We ran GGA-PBE on a H_i⁰ center in ZrTi3O8 (C222) (36 atoms per supercell) and found that its maximum atomic displacement in the host lattice is 0.281 angstrom.
When a V_Sb⁰ center (next to 2 S, 3 Se and 1 Te) in a sheet of Sb4SSe2Te3 (20-atom host supercell, chemical potentials taken from the elemental phases) is calculated with PBE+D3(BJ) (remark: doubtful: it includes the strain energy of another functional's geometry), the E_form is 2.0 eV.
When a Zr_Ti⁰ center in Ba3ZrTi2O9 (Amm2) (30-atom host supercell, chemical potentials taken from the elemental phases) is calculated with MS2 (remark: doubtful: it includes the strain energy of another functional's geometry), the E_form is -0.9 eV.
When the (11-20) surface of K2ClBr (R-3m) (8.8 Å film) is calculated with HSE, the EA is 1.2 eV.
We ran r²SCAN on a (100)-oriented surface of MgZnO2 (Cmmm) (film 7.9 angstroms in thickness) and found that its surface energy σ is 3.2 J m⁻².
We ran GGA-PBE on a Se_S center (next to 2 Hf and 1 Te) in a sheet of Hf2Te3S3 (1 out of 12) and found that its mean density of states in a window of roughly ±0.4 eV centred on EF is 0.209 states/eV per atom.
When an In_Nb center in NbTa3O8 (P4/mmm) (1 out of 4) is calculated with GGA-PBE (remark: doubtful), the energy of substitution is -0.9 eV.
When a (11-20)-oriented surface of Li3LaPSb (P3m1) (film 8.9 angstroms in thickness) is calculated with HSE, the calculated band gap is 1.3 eV.
When a (001)-oriented surface of titanium dioxide (Pnma) (film 9.1 angstroms in thickness) is calculated with DFT-LDA, the EA is 4.5 eV. Experimentally, TiO2 (phase not stated) has an electron affinity of 4.1 eV (from conduction band minimum versus vacuum).
We ran GGA-PBE on a (100)-oriented surface of Sr2ZrTiO6 (I4/m) (film 11.2 angstroms in thickness) and found that its E_vac − E_VBM is 6.2 eV.
We ran DFT-LDA on a (101)-oriented surface of CuAl2-type chromium diantimonide (I4/mcm) (film 8.6 angstroms in thickness) (remark: doubtful: it includes the strain energy of another functional's geometry) and found that its surface energy σ is 0.9 J m⁻².
When Mg2Cd2Se3Te (Pmm2) is calculated with HSE06@PBE, the calculated max. energy gap near EF is 1.837 eV and the calculated E_LUMO − E_HOMO is 1.837 eV.
When a Co_Ru center (next to 3 Ge, 6 Ru and 4 Si) in Ru2GeSi (P2_1) (1 out of 16) is calculated with GGA-PBE, the unit cell dimension a is 4.798 angstrom, the lattice parameter b is 4.805 angstrom, the c lattice constant is 4.807 angstrom, the average nearest-neighbor distance at the 13-coordinate dopant site is 2.717 angstrom and the relative change in volume per atom is -0.785 %.
When a V_Sn⁰ center (site 2 of 2) in Sn3GeO8 (Immm) (24 atoms per supercell) is calculated with PBE+D3(BJ), the M_tot per cell is 3.989 Bohr magnetons and the highest spin magnetic moment among all atomic sites is 0.373 Bohr magnetons.
When a nanosheet of SnPtSe4 (C2/m) (1L) is calculated with DFT-LDA, the E_vac − E_VBM is 5.6 eV.
When K2PdC2 (P-3m1) is calculated with GGA-PBEsol, the calculated max. energy gap near EF is 1.327 eV and the calculated E_LUMO − E_HOMO is 1.327 eV. In the lab, it shows an optical gap of 2.55 eV (at the absorption edge's inflection point, at an unstated temperature, by diffuse reflectance, on a powder).
We ran optB88-vdW on the (110) surface of B2 FeRh (Pm-3m) (12.8 Å film) and found that its mean density of states in a window of roughly ±0.2 eV centred on EF is 0.920 states/eV per atom, its spin polarisation of the electronic states near the Fermi level is -71.69 % and its highest spin magnetic moment among all atomic sites is 3.234 Bohr magnetons.
When sodium yttrium fluoride (R-3m) is calculated with PET-MAD-S 1.6+D3(BJ) (machine-learned potential), the mean atomic volume is 14 Å3/atom.
We ran revTPSS on Mg2Ag5 (Immm) (remark: doubtful: it includes the strain energy of another functional's geometry) and found that its formation energy is -0.1 eV per atom.
When a (10-10)-oriented surface of wurtzite aluminum antimonide (P6_3mc) (film 11.3 angstroms in thickness) is calculated with GGA-PBEsol, the EA is 3.9 eV. Measurements on AlSb (zincblende, F-43m) find an electron affinity of 3.65 eV.
When Cs2ClBr (P4/mmm) is calculated with HSE06@PBE, the calculated band gap is 5.6 eV.
We ran GGA-PBE on a (100)-oriented surface of Pt2GeSi (Pmn2_1) (film 3.6 angstroms in thickness) (remark: doubtful: it includes the strain energy of another functional's geometry) and found that its surface energy σ is 0.8 J m⁻².
When a (11-20)-oriented surface of Ga2In3As5 (R3m) (film 4.2 angstroms in thickness) is calculated with DFT-LDA (remark: doubtful: it includes the strain energy of another functional's geometry), the surface energy σ is 0.6 J m⁻².
We ran GGA-PBEsol on an As_Sn center (8-fold site) in Ba5Sn3 (Fmmm) (1 out of 12) and found that its unit cell dimension a is 12.51 angstrom, its lattice parameter b is 12.49 angstrom, its c lattice constant is 16.75 angstrom, its average nearest-neighbor distance at the 8-coordinate dopant site is 3.555 angstrom and its relative change in volume per atom is -1.699 %.